Simulation summary

formula	space group	system	functional	remark	result	observed
Hf2TiCoV4Ge4	Amm2, no. 38	-	HSE	-	electronic density of states near the Fermi level (within about 0.4 eV) 0.463 states/eV per atom	-
SrAg5	P6/mmm, no. 191	at the lattice parameters of SrMg5	vdW-DF2	without LO-TO splitting	highest phonon wavenumber at q = 0 (without LO–TO splitting) 109 cm⁻¹	-
ordered Ge0.75Si0.25C	Pm, no. 6	-	GGA-PBEsol	-	a 4.683 Å; b lattice parameter 2.828 Å; c lattice constant 7.239 Å; density 5.094 g cm⁻³; mean NN distance 1.763 Å; β (conventional cell) 91.84 deg	-
BaBi2Al2O7	R32, no. 155	ε_biax = +0.75% in the (0001) plane	MACE-MPA-0 (machine-learned potential)	-	volume per atom 18.9 Å3/atom	-
Mn2P	P4/nmm, no. 129	-	PET-OMat-S (machine-learned potential)	not the ground state	G_Hill 56.95 GPa; Young's modulus E in the Hill approximation 136.7 GPa; single-crystal elastic constant C11 128.8 GPa; single-crystal elastic constant C12 80.83 GPa; single-crystal elastic constant C13 23.12 GPa; single-crystal elastic constant C33 173.2 GPa	-
ScPdAu4	C2/m, no. 12	-	GGA-PBEsol	-	E_form -0.50 eV per atom	-
NaInS2	R3m, no. 160	-	PET-OMat-S (machine-learned potential)	-	volume per atom 22.0 Å3/atom	NaInS2 (R-3m): volume = 20.76 Å³/atom (diffraction)
TlInBr3	R3, no. 146	-	GGA-PBEsol	-	volume per atom 35.3 Å3/atom	-
Cd2SiSeS3	P1, no. 1	-	PET-OMAD-S (machine-learned potential)	-	bulk modulus B0 35 GPa	-
monoclinic HfO2	-	shear strain of +4.5% between the [100] and [010] directions	r²SCAN	-	mean NN distance 2.066 Å; shortest bond length from O to its first coordination sphere 2.008 Å; longest O–neighbour distance in the first coordination sphere 2.298 Å	-
ordered Si0.5Ge0.5	P-6m2, no. 187	-	GGA-PBEsol	-	polycrystalline P-wave velocity 6.298 km s⁻¹; speed of sound (shear waves, polycrystal) 3.778 km s⁻¹; Debye temperature from elastic constants 449.4 K	-
TiVAs	P4/nmm	-	MACE-MPA-0 (machine-learned potential)	-	bulk modulus B0 127 GPa	-